Computed values

Within SevenNet-l3i5+D3(BJ) (machine-learned potential), MgZnO2 in #166 is found to have an atomic volume of 9.6 Å³/atom.
As measured, Sr (Fm-3m) has a volume of 56.32 Å³/atom (diffraction). strontium (Sr) in #229 was studied in DFT-PBE, where its atomic volume equals 53.8 Å³/atom.
In experiments on NiS (R3m), the volume is 13.96 Å³/atom (diffraction). Within DFT-PBE, nickel(II) sulfide (NiS) in #225 is found to have an atomic volume of 13.2 Å³/atom.
Within PET-OMAD-S (machine-learned potential), InGa2Al3Sb6 in #8 is found to have an atomic volume of 29.8 Å³/atom.
RbMgH3 in Pm-3m was studied in DFT-PBEsol, where its atomic volume equals 13.4 Å³/atom.
zinc zirconate (ZnZrO3) in #12 was studied in PW91, where its atomic volume equals 13.7 Å³/atom.
Within RPBE, La4As3N in #221 is found to have an atomic volume of 28.2 Å³/atom.
InGaCuO4 in #160 was studied in DFT-PBE, where its atomic volume equals 12.1 Å³/atom.
Within DFT-PBE, LiBiAlTaO6 in #99 is found to have an atomic volume of 12.1 Å³/atom.
Within DFT-PBEsol, InGaAlP3 in #156 is found to have an atomic volume of 21.9 Å³/atom.
Ag4SeTe in Pc was studied in DFT (r2SCAN), where its atomic volume equals 21.8 Å³/atom.
Within MEAM (force field), CrCo in #123 (remark: doubtful: it relaxed to a cell whose proportions differ from the given one's by over 8%) is found to have an atomic volume of 11.3 Å³/atom.